First-principles data

Within DFT-LDA, rhombohedral Al₄C₃ ((0001) in-plane biaxial strain of +1.5%) is found to have a theoretical band gap of 1.42 eV. In the lab, unstrained Al4C3 (R-3m) shows a band gap of 2.0 eV (approximate value).
AlO₃Sc perovskite (Pnma) ((001) in-plane biaxial strain of -1.2%) was studied in GGA-PBE (remark: without LO-TO splitting), where its highest zone-center phonon frequency equals 710 cm-1.
Within rev-vdW-DF2, F₆NaP (Fm3̄m) is found to have a volume of 15.1 Å³/atom. When it is measured, the volume is 13.79 Å³/atom (diffraction).
Within PW91, InGaO3 (R-3) (+1.6% biaxial strain in the (0001) plane) is found to have a volume of 11.8 Å³/atom. When unstrained InGaO3 (P63/mmc) is measured, the volume is 11.42 Å³/atom (diffraction).
Within rev-vdW-DF2, Br₄Cd₃Cl₂ (P1̄) ((100) in-plane biaxial strain of -1.2%) is found to have a theoretical band gap of 2.72 eV.
Within GGA-PBE, Ag₂ClCuS₃Te (Cm) (remark: doubtful) is found to have a theoretical band gap of 1.00 eV.
As₂BSc (Cm) was studied in r²SCAN+D3(BJ)+SOC, where its theoretical band gap equals 0.00 eV.
ordered Ga₀.₇₅Al₀.₂₅P₀.₇₅As₀.₂₅ (Cm) ((001) in-plane biaxial strain of +0.8%) was studied in GLLB-SC, where its theoretical band gap equals 2.25 eV.
MgO₇Zn₆ (C2/m) was studied in MACE-MPA-0+D3(BJ) (machine-learned potential), where its formation energy equals -1.70 eV/atom.
Within WC, AgInSe₄Zn₂ (Cm) (remark: doubtful: it includes the strain energy of another functional's geometry) is found to have a formation energy of -0.44 eV/atom.
Within r2SCAN meta-GGA, costibite (CoSSb) is found to have a theoretical band gap of 0.00 eV. When CoSSb (pararammelsbergite type, Pbca) is measured, the band gap is 0.5 eV (thermal gap, from data above 600 K, resistivity vs temperature).
Within PET-OMat-S (machine-learned potential), ordered RuGe₀.₅Si₀.₅ (P2₁) ((001) in-plane biaxial strain of +1.5%) is found to have an energy relative to the unstrained cell of 4.036 meV/atom and a mean in-plane stress, positive in tension of 3.102 GPa.
A two-dimensional structure of ordered ZrS₁.₅Se₀.₅ was studied in r2SCAN meta-GGA (remark: doubtful), where its ionization energy equals 6.37 eV.
GaN₂Y (P3m1) was studied in PET-OMAD-S (machine-learned potential), where its formation energy equals -0.95 eV/atom.
Within GGA-PBE, orthorhombic tridymite (SiO2) (C2221) (+2.4% uniaxial strain along [100], other dimensions held) is found to have a lowest optical phonon at the zone centre (negative if imaginary) of 27.85 cm⁻¹, a mean electronic relative permittivity of 2.163 and a long-wavelength refractive index (mean over directions) of 1.471. Measurements on unstrained SiO2 (amorphous) find a refractive index of 1.458 (fibre core). Measurements on unstrained SiO2 (α-quartz, P3121) find an electronic permittivity of 2.4.
Within r2SCAN meta-GGA, PbS₂Zn (P4/mmm) is found to have a density of states within about 0.2 eV of the Fermi level of 0.169 states/eV per atom and a mean Fermi velocity of 7.366 10⁵ m/s.
Within PET-OMAD-S (machine-learned potential), ZrHf3Si4 (Pm) is found to have a bulk modulus of 142 GPa.
cubic perovskite MoO₃Sr was studied in SevenNet-0 (machine-learned potential), where its volume equals 13.6 Å³/atom.
Within GGA-PBEsol, MnP-type FeP (+1.5% shear, axes [100] and [001]) is found to have a density of states within about 0.2 eV of the Fermi level of 0.286 states/eV per atom, a largest spin moment on one atom of 0.580 μB, an energy relative to the unstrained cell of 1.241 meV/atom and a shear stress of 2.414 GPa. Experimentally, unstrained FeP (MnP-type orthorhombic, helimagnetic, Pnma) has an ordered moment of 0.46 μB (for Fe, neutron diffraction).
GeSi₅ (P3m1) was studied in GFN1-xTB (tight binding), where its elastic constant C44 equals 39.33 GPa.
Within GGA-PBE, BCIn (P6̄m2) (remark: doubtful) is found to have a density of states within about 0.2 eV of the Fermi level of 0.265 states/eV per atom.
Within SevenNet-0 (machine-learned potential), B2 AlCo (Pm3̄m) (pressurized to 20 GPa) (remark: without LO-TO splitting) is found to have a highest zone-center phonon frequency of 335 cm-1.
Within HSE06 hybrid DFT, KLaTi2O6 (Pmm2) is found to have a theoretical band gap of 3.42 eV.
Within PET-OMat-S (machine-learned potential), C₂SbV (P6₃mc) is found to have a bulk modulus of 108 GPa.